Simulation summary

According to LDA, Ga/Ta co-substituted anatase TiO2 with 1 Ga and 1 Ta on the Ti sublattice per 8 f.u. (lowest arrangement found, stress-free, space group P-42m, the ideal anatase cell's axes a ≤ b) (remark: not checked against measurements) has a lattice constant a of 3.745 Å, a lattice constant b of 3.745 Å, a lattice constant c of 9.635 Å and a volume per formula unit of 33.78 Å³. At the r2SCAN level, Mg2Hg (Pnma) (axes b < a < c) shows a lattice constant a of 6.166 Å, a lattice constant b of 4.629 Å and a lattice constant c of 8.777 Å. In experiments on it, a = 6.219, b = 4.617, c = 8.799 Å (diffraction, on the paper's own axes). According to r2SCAN+rVV10, In-doped wurtzite AlN (16.7% of cations replaced), dopants in full columns along [0001] (stress-free, Al40In8N48 cell) (remark: not checked against measurements) has a lattice constant a of 3.173 Å and a lattice constant c of 5.089 Å. According to r2SCAN, rocksalt-structured GaN with 4.17% of its cation sites taken by Ca and 4.17% by Hf (stress-free, one quasi-random Ga44Ca2Hf2N48 cell) (remark: not checked against measurements) has a lattice constant a of 4.269 Å. According to r2SCAN+rVV10, polar orthorhombic ZrO2 (space group 29) with cation-site Sc at 6.25% and compensating O vacancies on 1.56% of the O sublattice ((001) film at -1% biaxial strain, one quasi-random Zr30Sc2O63 cell) (remark: not checked against measurements) has a lattice constant a of 5.208 Å, a lattice constant b of 5.009 Å and a lattice constant c of 5.127 Å. At the r2SCAN level, orthorhombic CuSe2 (axes c < a < b) shows a lattice constant a of 5.027 Å, a lattice constant b of 6.190 Å and a lattice constant c of 3.773 Å. Experiment gives CuSe2 (Pnnm) a = 5.025, b = 6.194, c = 3.745 Å (diffraction, on the paper's own axes). According to PBEsol, polar orthorhombic ZrO2 (space group 29) with cation-site Sc at 18.8% and compensating O vacancies on 4.69% of the O sublattice (stress-free, one quasi-random Zr26Sc6O61 cell) (remark: not checked against measurements; a more distorted form of the stress-free polar phase is lower) has a lattice constant a of 5.192 Å, a lattice constant b of 5.047 Å and a lattice constant c of 5.095 Å. According to PBEsol, wurtzite Al0.67Sc0.33N alloyed with Y at 8.33% of the cation sites ((0001) film at +3% biaxial strain, one quasi-random Al28Sc16Y4N48 cell) (remark: not checked against measurements) has a lattice constant a of 3.433 Å and a lattice constant c of 4.719 Å. At the LDA level, the Ruddlesden-Popper form of Sr2TiO4 ((001) film at +1% biaxial strain, space group I4/mmm, the ideal Ruddlesden-Popper cell's axes a ≤ b) (remark: not checked against measurements) shows a lattice constant a of 3.873 Å, a lattice constant b of 3.873 Å, a lattice constant c of 12.299 Å, a volume per formula unit of 92.23 Å³ and a mean bond angle at the anions that join octahedra of 180.0 degrees. According to r2SCAN, CuAl2 (I4/mcm) has a lattice constant a of 6.001 Å and a lattice constant c of 4.801 Å. Experiment gives it a = 6.05, c = 4.87 Å (C16, stable form). At the r2SCAN level, polar orthorhombic ZrO2 (space group 29) with cation-site Al at 6.25% and compensating O vacancies on 1.56% of the O sublattice ((001) film at -1% biaxial strain, one quasi-random Zr30Al2O63 cell) (remark: not checked against measurements) shows a lattice constant a of 5.223 Å, a lattice constant b of 5.004 Å and a lattice constant c of 5.112 Å. At the r2SCAN+rVV10 level, anatase TiO2 with 1 Zr for Ti in 8 formula units ((101) film at 0% biaxial strain, space group P-42m, the ideal anatase cell's axes) (remark: not checked against measurements) shows a lattice constant a of 3.801 Å, a lattice constant b of 3.801 Å, a lattice constant c of 9.701 Å and a volume per formula unit of 35.05 Å³. According to LDA, a (111) superlattice of perovskite SrTiO3 and CaZrO3 (2 and 2 cation planes in turn, stress-free, space group R3, pseudocubic axes a ≤ b ≤ c) (remark: not checked against measurements) has a lattice constant a of 3.933 Å, a lattice constant b of 3.933 Å, a lattice constant c of 3.933 Å, a volume per formula unit of 60.81 Å³, a mean bond angle at the anions that join octahedra of 155.5 degrees and a largest deviation of a cell angle from 90° of 0.7 degrees. According to PBEsol, wurtzite GaN with Zn on 12.5% of the cation sites and Zr on 12.5% of the cation sites (stress-free, one quasi-random Ga36Zn6Zr6N48 cell) (remark: not checked against measurements) has a lattice constant a of 3.251 Å and a lattice constant c of 5.202 Å. At the r2SCAN level, VCoB3 (Cmcm) (axes c < a < b) shows a lattice constant a of 2.988 Å, a lattice constant b of 17.375 Å and a lattice constant c of 2.965 Å. In the lab, VCoB3 (Cmcm) shows a = 3.04, b = 17.55, c = 2.98 Å (diffraction, on the paper's own axes). At the PBEsol level, wurtzite GaN co-doped with Zn (16.7% of cation sites) and Si (16.7% of cation sites) ((0001) film at +2% biaxial strain, one quasi-random Ga32Zn8Si8N48 cell) (remark: not checked against measurements) shows a lattice constant a of 3.216 Å and a lattice constant c of 5.085 Å. At the PBEsol level, rutile-structured TiO2 with Ti-site Hf substitution (1 in 8 f.u.) ((110) film at 0% biaxial strain, space group C2/m, the ideal rutile cell's axes a ≤ b) (remark: not checked against measurements; for one orientation of the dopants) shows a lattice constant a of 4.631 Å, a lattice constant b of 4.631 Å, a lattice constant c of 2.977 Å, a volume per formula unit of 31.92 Å³ and a largest deviation of a cell angle from 90° of 0.7 degrees. At the r2SCAN+rVV10 level, polar orthorhombic ZrO2 (space group 29) with cation-site Ca at 3.12% and compensating O vacancies on 1.56% of the O sublattice ((111) film at +3% biaxial strain, one quasi-random Zr31CaO63 cell) (remark: not checked against measurements) shows a lattice constant a of 5.333 Å, a lattice constant b of 5.130 Å and a lattice constant c of 5.144 Å. According to LDA, Pca2₁ HfO2 with Zr on 25% of cation sites, the dopants filling neighbouring cation planes one after another along a (stress-free, Hf24Zr8O64 cell) has a lattice constant a of 5.190 Å, a lattice constant b of 4.987 Å and a lattice constant c of 5.005 Å. At the r2SCAN level, C36 TiCr2 (P63/mmc) shows a lattice constant a of 4.836 Å and a lattice constant c of 15.686 Å. When it is measured, a = 4.932, c = 16.01 Å (MgNi2 type (C36)). According to r2SCAN, wurtzite AlN with B on 12.5% of the cation sites and La on 12.5% of the cation sites (stress-free, one quasi-random Al36B6La6N48 cell) (remark: not checked against measurements) has a lattice constant a of 3.212 Å and a lattice constant c of 5.049 Å. According to PBEsol, NaTaO3 perovskite ((001) film at -2% biaxial strain, space group Pnma, pseudocubic axes a ≤ b) (remark: not checked against measurements) has a lattice constant a of 3.813 Å, a lattice constant b of 3.813 Å, a lattice constant c of 3.932 Å, a volume per formula unit of 57.16 Å³ and a mean bond angle at the anions that join octahedra of 155.5 degrees. At the r2SCAN level, wurtzite AlN alloyed with In at 33.3% of the cation sites (stress-free, one quasi-random Al32In16N48 cell) (remark: not checked against measurements) shows a lattice constant a of 3.247 Å and a lattice constant c of 5.235 Å. At the PBEsol level, the polar Pca2₁ phase of ZrO2 with 6.25 cat.% Ta and N on 3.12% of anion sites (stress-free, one quasi-random Zr30Ta2O62N2 cell) (remark: not checked against measurements) shows a lattice constant a of 5.252 Å, a lattice constant b of 5.040 Å and a lattice constant c of 5.067 Å.